Simulation summary

When Hf2ZrCB2 (P3m1) is calculated with WC, the computed band-gap energy is 0.00 eV.
When a sheet of InS is calculated with HSE06, the computed band-gap energy is 2.78 eV.
When MgHgO2 (P3m1) is calculated with PBEsol0, the computed band-gap energy is 1.59 eV.
We ran PW91 on smithsonite (ZnCO3) and found that its computed band-gap energy is 3.72 eV.
We ran rSCAN on Ga2AlInN2As2 (P3m1) (2 + 2 superlattice) and found that its computed band-gap energy is 0.00 eV.
When a two-dimensional structure of CdI2 (two layers, turned 180°, I over a deeper I) is calculated with LDA, the computed band-gap energy is 2.14 eV.
When AgTaO3 (R-3c) is calculated with r²SCAN, the computed band-gap energy is 2.23 eV.
We ran PBE+D3 on a two-dimensional structure of SbBiSeTe2 (two layers, turned 180°, Te over Se) and found that its computed band-gap energy is 0.50 eV.
We ran HSE06@PBE on InGaAl2N4 (P3m1) (1 + 1 superlattice) and found that its computed band-gap energy is 2.41 eV.
When a two-dimensional structure of PtSeTe (two layers, parallel, Te over Te) is calculated with PBE, the computed band-gap energy is 0.00 eV.
Experiment gives WMoSe2S2 (alloy, P63/mmc) an optical gap of 1.74 eV (nanostructure, UV-Vis absorbance). When WMoSe2S2 (P-6m2) (2 + 2 superlattice) is calculated with GW (G0W0 from PBE) (remark: doubtful), the computed band-gap energy is 1.23 eV.
When a two-dimensional structure of GeBi2SeTe3 (two layers, turned 180°, Te over Bi) is calculated with HSE06 (remark: doubtful: the step to a band edge, which was taken from another method's bands, may not hold here), the computed band-gap energy is 0.00 eV.